DFT results

With rVV10, we obtain for In2Ga2Te5S (Cm) a V/N of 31.8 Å^3/atom. With r²SCAN, we obtain for TiWC (P31m, No. 157) a V/N of 12.5 Å^3/atom. With PET-OMAD-S (machine-learned potential), we obtain for Ag2SnSTe2 (P3m1, No. 156) a V/N of 23.3 Å^3/atom. Calculations on CaPtPb2O6 (Cmmm, No. 65) (at 7.5 GPa) with r²SCAN+SOC yield a V/N of 13.4 Å^3/atom. Calculations on Hf4ZrTiN4 (P2/m, No. 10) with rev-vdW-DF2 yield a V/N of 13.6 Å^3/atom. Calculations on VNb3 (Fm-3m, No. 225) with OFR2 yield a V/N of 16.6 Å^3/atom. With PET-MAD-S 1.6 (machine-learned potential), we obtain for MgZnSi2N4 (I-4, No. 82) a V/N of 10.4 Å^3/atom. With CHGNet 0.3.0 (machine-learned potential), we obtain for WC-type ZrTe (remark: doubtful: it relaxed to a cell whose proportions differ from the given one's by over 8%) a V/N of 24.3 Å^3/atom. Measurements on it find a volume of 23.68 Å³/atom (diffraction). Calculations on ZrTiS4 (P-3m1, No. 164) (-1.5% biaxial strain in the (0001) plane) with rev-vdW-DF2 yield a V/N of 20.2 Å^3/atom. With LDA, we obtain for KBrI2 (P63/mmc, No. 194) a V/N of 52.0 Å^3/atom. Calculations on Pb2SSe (R-3m) with r²SCAN yield a V/N of 28.0 Å^3/atom. With PBEsol, we obtain for InAsO4 (I41/a, No. 88) a V/N of 10.9 Å^3/atom. Calculations on Pd2Ni2GeSi (P4mm) with PET-OMat-S (machine-learned potential) yield a V/N of 13.3 Å^3/atom. Calculations on Au3Ag3Al2 (P-62m) with PET-OMAD-S (machine-learned potential) yield a V/N of 16.5 Å^3/atom. With HISS, we obtain for Cs2ZnGeCl6 (Fm-3m) (remark: doubtful: the cell's symmetry or starting geometry may have kept it from a lower structure) a V/N of 27.2 Å^3/atom. With LDA, we obtain for Ca2Al2O5 (Ima2, No. 46) a V/N of 10.9 Å^3/atom. Calculations on Cr2N (P63/mmc, No. 194) with r²SCAN yield a V/N of 9.2 Å^3/atom. As measured, Cr2N (P-31m) has a volume of 9.97 Å³/atom (diffraction). Calculations on WCr2O8 (P-3m1, No. 164) with rVV10 yield a V/N of 14.0 Å^3/atom. Calculations on HgHfF6 (R-3, No. 148) with MACE-MPA-0+D3(BJ) (machine-learned potential) (remark: doubtful: it relaxed to a cell whose proportions differ from the given one's by over 8%) yield a V/N of 16.8 Å^3/atom. With PET-MAD-S 1.6 (machine-learned potential), we obtain for Cs5H3F2 (C2/m, No. 12) a V/N of 29.7 Å^3/atom. With PBEsol+SOC, we obtain for MgPtCuSn (F-43m, No. 216) a V/N of 16.2 Å^3/atom. With r²SCAN, we obtain for ZrZn7 (Fm-3m) a V/N of 15.9 Å^3/atom. Calculations on HgO2 (Pa-3) (at 15 GPa) with LDA yield a V/N of 12.0 Å^3/atom. Measurements on HgO2 (Pbca) at ambient pressure find a volume of 14.62 Å³/atom (diffraction). Calculations on β-Si3N4 (P63/m) (-1.5% uniaxial strain along [11-20]) with LDA yield a V/N of 10.2 Å^3/atom. Experimentally, unstrained Si3N4 (P63/m) has a volume of 10.39 Å³/atom (150 K, diffraction). Calculations on LaFeGa5 (P4/mmm) with vdW-DF-cx (remark: not the ground state; doubtful) yield a V/N of 18.3 Å^3/atom. Calculations on MgAg2Te2 (P-3m1, No. 164) with r²SCANh yield a V/N of 25.1 Å^3/atom. With HISS, we obtain for chalcopyrite AgInTe2 (at 1 GPa) a V/N of 33.0 Å^3/atom. As measured, AgInTe2 (I-42d) at ambient pressure has a volume of 33.02 Å³/atom (diffraction). With PET-MAD-S 1.6 (machine-learned potential), we obtain for Ga3N2As (P3m1, No. 156) (+2% biaxial strain in the (10-10) plane) a V/N of 14.9 Å^3/atom. With PET-MAD-S 1.6+D3(BJ) (machine-learned potential), we obtain for Cs3AuCl2 (I4/mmm) a V/N of 42.7 Å^3/atom. With r²SCAN, we obtain for YRbO2 (R-3m) a V/N of 19.6 Å^3/atom. Calculations on NbRhIr2 (P4/mmm, No. 123) with r²SCAN yield a V/N of 14.7 Å^3/atom. With PBEsol, we obtain for γ-CuI (F-43m, No. 216) a V/N of 26.2 Å^3/atom. In experiments on it, the volume is 29.08 Å³/atom (diffraction).